Computed values

Q: What does r2SCAN+D3(BJ) give for ordered SiSbTe1.5S1.5 (P1)?
A: The cell volume per atom is 28.2 A^3/atom.

Task: estimate the r2SCAN+SOC result for Ra2AuO3 (Immm).
Answer: cell volume per atom 19.8 A^3/atom

Q: What does DFT-r2SCAN give for orthorhombic lanthanum orthotantalate?
A: The cell volume per atom is 13.7 A^3/atom.
In the lab, it shows a volume of 13.72 Å³/atom (diffraction).

Task: estimate the PET-OMat-S (machine-learned potential) result for ordered AgInS0.5TeSe0.5 (C2).
Answer: cell volume per atom 30.8 A^3/atom

Task: estimate the MACE-MPA-0 (machine-learned potential) result for Cu5NiAl6 (P2/m) (remark: doubtful: it relaxed to a cell whose proportions differ from the given one's by over 8%).
Answer: cell volume per atom 13.1 A^3/atom

Task: estimate the DFT-PBEsol result for VTaC2 (C2/m).
Answer: cell volume per atom 9.9 A^3/atom

Q: What does DFT-r2SCAN give for Nb2RuCo3 (P63/mmc)?
A: The cell volume per atom is 13.5 A^3/atom.

Q: What does DFT-r2SCAN give for monoclinic barium bismuth oxide (C2/m)?
A: The cell volume per atom is 16.6 A^3/atom.
When it is measured, the volume is 16.42 Å³/atom (diffraction).

Q: What does DFT-PBEsol give for GaAl2PAs2 (Immm)?
A: The cell volume per atom is 17.6 A^3/atom.

Task: estimate the DFT-r2SCAN result for Ca2Ag2BiSb (Pmc2_1).
Answer: cell volume per atom 25.8 A^3/atom

Q: What does DFT-r2SCAN give for ordered Sc0.5Ga0.25Al0.25N (P1)?
A: The cell volume per atom is 10.2 A^3/atom.

Task: estimate the SevenNet-l3i5+D3(BJ) (machine-learned potential) result for MgGa2GeO6 (C2/c).
Answer: cell volume per atom 11.9 A^3/atom

Task: estimate the rVV10 result for CrAlSe3 (Cmc21).
Answer: cell volume per atom 23.0 A^3/atom

Q: What does PET-OMat-S+D3(BJ) (machine-learned potential) give for K5AuCl4 (C2/m)?
A: The cell volume per atom is 31.9 A^3/atom.

Q: What does DFT-r2SCAN give for MnNi5 (P-62m)?
A: The cell volume per atom is 11.0 A^3/atom.

Task: estimate the EAM (force field) result for TaMo6 (R-3).
Answer: cell volume per atom 15.9 A^3/atom